{"formula": "Sc2PtGe", "sg": "Amm2", "xc": "r2SCAN", "bulk modulus [GPa]": 115}
{"formula": "Sc3AsTe3", "sg": "I4132", "xc": "r2SCAN+rVV10", "bulk modulus [GPa]": 52}
{"formula": "Mg6GeO8", "sg": "Fm-3m", "xc": "r2SCAN+rVV10", "bulk modulus [GPa]": 154}
{"formula": "BaCdS2", "sg": "Pnma", "xc": "r2SCAN+rVV10", "bulk modulus [GPa]": 47}
{"formula": "ScRh2Tl", "sg": "Fm-3m", "xc": "r2SCAN", "bulk modulus [GPa]": 161}
{"formula": "beta′-AgZn", "sg": "Pm-3m", "xc": "r2SCAN", "bulk modulus [GPa]": 109}
{"formula": "TaRhGa", "sg": "P63/mmc", "xc": "r2SCAN", "bulk modulus [GPa]": 212}
{"formula": "Dy2O2(SO4) (dysprosium oxysulfate)", "sg": "C2/c", "xc": "r2SCAN+rVV10", "bulk modulus [GPa]": 144}
{"formula": "BaCa3Ni4(SO4)8", "sg": "C2", "xc": "r2SCAN+U", "bulk modulus [GPa]": 68}
{"formula": "Er3GaS6", "sg": "Pnnm", "xc": "r2SCAN", "bulk modulus [GPa]": 92}
{"formula": "monoclinic niobium ditelluride", "sg": "C2/m", "xc": "r2SCAN+rVV10", "bulk modulus [GPa]": 41}
{"formula": "Sr5V3O13", "sg": "P63/m", "xc": "r2SCAN", "bulk modulus [GPa]": 74}
{"formula": "Ba2Ca2As2O", "sg": "I4/mmm", "xc": "r2SCAN+rVV10", "bulk modulus [GPa]": 51}
{"formula": "Ba3Al2Ge3", "sg": "Cmcm", "xc": "PBEsol", "bulk modulus [GPa]": 33}
{"formula": "Ca2MnF6", "sg": "P-3m1", "xc": "r2SCAN+U", "bulk modulus [GPa]": 97}
{"formula": "Cd2ZnSe2S", "sg": "Cmc21", "xc": "r2SCAN+rVV10", "bulk modulus [GPa]": 62}
{"formula": "Ca3PdGe3", "sg": "Cmcm", "xc": "r2SCAN+rVV10", "bulk modulus [GPa]": 66}
{"formula": "M6C-type W3Fe3C", "xc": "r2SCAN", "bulk modulus [GPa]": 254}
{"formula": "MAX-phase Ti2AlN", "xc": "r2SCAN+rVV10", "bulk modulus [GPa]": 171, "expt.": "bulk modulus 176.3 GPa (ultrasonic pulse echo)"}
{"formula": "Y4BeI5", "sg": "C2/m", "xc": "r2SCAN", "bulk modulus [GPa]": 25}
{"formula": "ReBe4Cd3Sn8P16", "sg": "I-4", "xc": "r2SCAN", "bulk modulus [GPa]": 72}
{"formula": "SnSb4Te7", "sg": "P-3m1", "xc": "r2SCAN+rVV10", "bulk modulus [GPa]": 33}
{"formula": "CaV4O8", "sg": "Cm", "xc": "r2SCAN+U", "bulk modulus [GPa]": 65}
{"formula": "Sc3AlB4", "sg": "Pmmm", "xc": "r2SCAN", "bulk modulus [GPa]": 146}
{"formula": "Ba2InTaO6 (barium indium tantalate)", "sg": "Fm-3m", "xc": "r2SCAN", "bulk modulus [GPa]": 160}
{"formula": "BeGeN2", "sg": "Pna21", "xc": "r2SCAN+rVV10", "bulk modulus [GPa]": 211}
{"formula": "Sn3GeO8", "sg": "Immm", "xc": "r2SCAN", "bulk modulus [GPa]": 213}
{"formula": "Sr2Au2Bi", "sg": "Cmmm", "xc": "r2SCAN+rVV10", "bulk modulus [GPa]": 50}
{"formula": "spinel sodium tungstate", "xc": "r2SCAN", "bulk modulus [GPa]": 60}
{"formula": "Y24Cu7RuO48", "sg": "P1", "xc": "r2SCAN+U", "bulk modulus [GPa]": 150}
{"formula": "Sr3AsN", "sg": "Pm-3m", "xc": "r2SCAN", "bulk modulus [GPa]": 52}
{"formula": "Sn5W8O22", "sg": "P63/m", "xc": "r2SCAN", "bulk modulus [GPa]": 73}